TiSi₃C₄ (P-4m2), ε_biax = +2% in the (001) plane, all other strains zero | GFN1-xTB (tight binding) | hole effective mass (harmonic mean over directions) 1.352 m₀ | energy relative to the unstrained structure 11.84 meV atom⁻¹ | average in-plane normal stress (+ tensile, − compressive) 8.054 GPa
wurtzite AlP | PBE | hole effective mass (harmonic mean over directions) 0.433 m₀
wurtzite MgO, in the ZnO lattice | r2SCAN | hole effective mass (harmonic mean over directions) 1.155 m₀
GaAlP2 (P-4m2), +1.2% biaxial strain in the (110) plane | LDA | hole effective mass (harmonic mean over directions) 0.263 m₀ | energy relative to the unstrained structure 2.322 meV atom⁻¹ | average in-plane normal stress (+ tensile, − compressive) 1.594 GPa
Li₈Te₃S (Pm-3m) | r2SCAN+D3(BJ) | hole effective mass (harmonic mean over directions) 0.523 m₀
zinc-blende CdSe (F-43m) | PBE | hole effective mass (harmonic mean over directions) 0.134 m₀ | Hill shear modulus 15.00 GPa | Young's modulus (Voigt–Reuss–Hill average) 40.51 GPa | elastic stiffness coefficient c11 56.62 GPa | elastic stiffness coefficient c12 39.24 GPa; vs lab value: CdSe (F-43m): Young's modulus = 53 GPa (film, on GaSb (211)B substrate, nanoindentation); CdSe (P63mc): hole mass = 0.6 m_e (density-of-states), shear modulus = 15.3 GPa
KAs₄O₆I (P6/mmm) | LDA | hole effective mass (harmonic mean over directions) 0.769 m₀
cubic BAs | GFN1-xTB (tight binding) | hole effective mass (harmonic mean over directions) 0.204 m₀
zinc-blende BP (F-43m), -1.5% biaxial strain in the (111) plane | GFN1-xTB (tight binding) | hole effective mass (harmonic mean over directions) 0.250 m₀ | energy relative to the unstrained structure 7.190 meV atom⁻¹ | average in-plane normal stress (+ tensile, − compressive) -6.614 GPa
Ca2MoWO8 (I-4) | RPBE (remark: doubtful) | hole effective mass (harmonic mean over directions) 2.165 m₀
cristobalite-type BAsO₄ (I-4), external pressure of 3 GPa | MS2 (remark: doubtful) | hole effective mass (harmonic mean over directions) 2.349 m₀
GaBP2 (P-4m2) | PBEsol (remark: doubtful: the gap is so narrow that the bands may be inverted) | hole effective mass (harmonic mean over directions) 0.238 m₀
zinc-blende ZnS (F-43m) | GLLB-SC | hole effective mass (harmonic mean over directions) 0.406 m₀; vs lab value: hole mass = 0.59 m_e (zincblende, 300 K)
rutile SnO₂, external pressure of 1.5 GPa | PBEsol | hole effective mass (harmonic mean over directions) 1.374 m₀ | Hill shear modulus 88.08 GPa | Young's modulus (Voigt–Reuss–Hill average) 230.2 GPa | elastic stiffness coefficient c11 235.7 GPa | elastic stiffness coefficient c12 171.2 GPa; vs lab value: SnO2 (P42/mnm) at ambient pressure: Young's modulus = 263 GPa (298 K), C12 = 177 GPa (single crystal, ultrasonic pulse superposition); SnO2 (cassiterite (rutile structure), P42/mnm) at ambient pressure: C11 = 261.7 GPa (298 K); SnO2 (rutile, P42/mnm) at ambient pressure: shear modulus = 101.67 GPa (298 K, Hill average from single-crystal constants, ultrasonic pulse)
YScN₂ (P3m1), in the YAlN₂ lattice | PBEsol (remark: doubtful) | hole effective mass (harmonic mean over directions) 1.825 m₀
3C-SiC, +2% equibiaxial strain in (110) | PBEsol | hole effective mass (harmonic mean over directions) 0.493 m₀ | Hill shear modulus 179.9 GPa | Young's modulus (Voigt–Reuss–Hill average) 412.0 GPa | energy relative to the unstrained structure 13.69 meV atom⁻¹ | average in-plane normal stress (+ tensile, − compressive) 10.54 GPa; vs lab value: unstrained SiC (3C, F-43m): hole mass = 0.45 m_e; unstrained SiC (F-43m): Young's modulus = 448 GPa; unstrained SiC (β, F-43m): shear modulus = 191 GPa
fluorite-type SrCl2 (Fm-3m) | PBE | hole effective mass (harmonic mean over directions) 1.117 m₀
Ga₂AlN₃ (P3m1), +1% equibiaxial strain in (0001) | r2SCAN | hole effective mass (harmonic mean over directions) 0.470 m₀ | energy relative to the unstrained structure 3.112 meV atom⁻¹ | average in-plane normal stress (+ tensile, − compressive) 4.650 GPa
CdZnTe2 (P-4m2) | r2SCAN | hole effective mass (harmonic mean over directions) 0.217 m₀
O3-NaScO₂, +1% equibiaxial strain in (0001) | PBEsol | hole effective mass (harmonic mean over directions) 0.969 m₀ | energy relative to the unstrained structure 2.165 meV atom⁻¹ | average in-plane normal stress (+ tensile, − compressive) 3.181 GPa
GaBNP (P3m1), +1.2% equibiaxial strain in (0001) | PBE | hole effective mass (harmonic mean over directions) 0.376 m₀ | energy relative to the unstrained structure 4.159 meV atom⁻¹ | average in-plane normal stress (+ tensile, − compressive) 4.472 GPa
hexagonal Li₃P, +1% equibiaxial strain in (11-20) | PBE | hole effective mass (harmonic mean over directions) 0.610 m₀ | energy relative to the unstrained structure 0.889 meV atom⁻¹ | average in-plane normal stress (+ tensile, − compressive) 0.955 GPa
BeMoO₄ (F-43m) | r2SCAN (remark: doubtful) | hole effective mass (harmonic mean over directions) 2.419 m₀
MgGeN₂ (P3m1) | LDA (remark: doubtful: the gap is so narrow that the bands may be inverted) | hole effective mass (harmonic mean over directions) 0.415 m₀
Cs4ClF3 (Pm-3m) | PBEsol | hole effective mass (harmonic mean over directions) 1.779 m₀ | Hill shear modulus 8.95 GPa | Young's modulus (Voigt–Reuss–Hill average) 23.37 GPa | highest phonon frequency at q = 0 for the cell used in the calculation 187.1 cm⁻¹ | Poisson's ratio (Voigt–Reuss–Hill average) 0.306 | aggregate compressional wave velocity VP 2.780 km s⁻¹
rock-salt SrS (Fm-3m), under +1.5% shear between [001] and [110] | PBEsol | hole effective mass (harmonic mean over directions) 0.502 m₀ | Hill shear modulus 34.61 GPa | Young's modulus (Voigt–Reuss–Hill average) 85.36 GPa | energy relative to the unstrained structure 0.489 meV atom⁻¹ | τ_shear 0.393 GPa
SnHfO4 (Cmmm) | PBE | hole effective mass (harmonic mean over directions) 1.705 m₀
LiCdAs (F-43m), on the lattice of LiZnAs | r2SCAN+rVV10 | hole effective mass (harmonic mean over directions) 0.158 m₀
Ga₂AlP₂N (I-4m2) | revTPSS | hole effective mass (harmonic mean over directions) 0.272 m₀
Al₃PAs₂ (P3m1), ε_biax = +2% in the (10-10) plane, all other strains zero | LDA | hole effective mass (harmonic mean over directions) 0.252 m₀
sellaite (MgF₂), ε_[001] = +2%, uniaxial | PBEsol | hole effective mass (harmonic mean over directions) 2.971 m₀ | energy relative to the unstrained structure 1.777 meV atom⁻¹ | σ_uniaxial (tensile > 0) 3.075 GPa
cubic Na₂S, external pressure of 8 GPa | PBE (remark: doubtful) | hole effective mass (harmonic mean over directions) 0.993 m₀